formula; space group; system; method; volume [Å^3/atom]; measured
Au5Si; C2/m; -; SevenNet-l3i5 (machine-learned potential); 17.9; -
rhombohedral CuGeSbSe; R3m; -; PBEsol; 24.0; -
tetragonal Mn6C2O; P42/mnm; -; CHGNet 0.3.0 (machine-learned potential); 10.4; -
cubic Ru3Si; Fm-3m; -; PBEsol; 13.2; -
Ni3Sb2; Ibam; +2% biaxial strain in the (001) plane; HISS; 15.6; -
rhombohedral ordered AlAs0.75Sb0.25; R3m; [0001] axis strained uniaxially by +2%; r²SCAN; 24.8; -
orthorhombic YTaN2O; Pmc21; under 5 GPa; SOGGA; 12.3; -
hexagonal NbAuMg; P63/mmc; -; PBEsol; 17.2; -
hexagonal elemental antimony; P63/mmc; -; AM05; 26.0; volume 25.11 Å³/atom (diffraction)
Sc2Bi2TeSe; P4mm; -; r²SCAN; 26.2; -
tetragonal ordered PbS0.25Te0.75; P4/mmm; -; HSE06; 32.7; -
trigonal Ta2MoS4Se2; P3m1; -; BEEF-vdW; 21.9; -
TaW3Se8; P-6m2; +1.6% biaxial strain in the (0001) plane; r²SCAN+rVV10; 21.7; -
rhombohedral Bi3S4; R-3m; +0.8% biaxial strain parallel to (0001); rVV10; 27.3; -
cubic germanium ditelluride; Pa-3; -; PET-OMat-S (machine-learned potential); 31.5; -
orthorhombic Sr4GaSi3; Pmm2; [001] axis strained uniaxially by +1%; PET-MAD-S 1.6 (machine-learned potential); 28.7; -
CsNiBr3; P63/mmc; -; PBEsol; 29.4; volume 29.66 Å³/atom (100 K, diffraction)
rhombohedral BeCd6Se5Te2; R3m; -; r²SCAN; 28.9; -
H6InGaN2F6; Cm; -2% biaxial strain in the (001) plane; PBEsol; 9.7; -
orthorhombic PtSeO4; Cmcm; under 7.5 GPa; r²SCAN+rVV10; 11.0; -
orthorhombic MoRu3; Pmm2; [010] axis strained uniaxially by +2%; r²SCAN; 14.2; -
triclinic Rb2BaZn2S4; P1; -; PBEsol; 28.1; -
monoclinic La5Sn2O12; C2/m; -; HISS; 15.6; -
In2SbAs; P-4m2; +0.5% uniaxial strain along [110]; SevenNet-l3i5+D3(BJ) (machine-learned potential); 31.8; -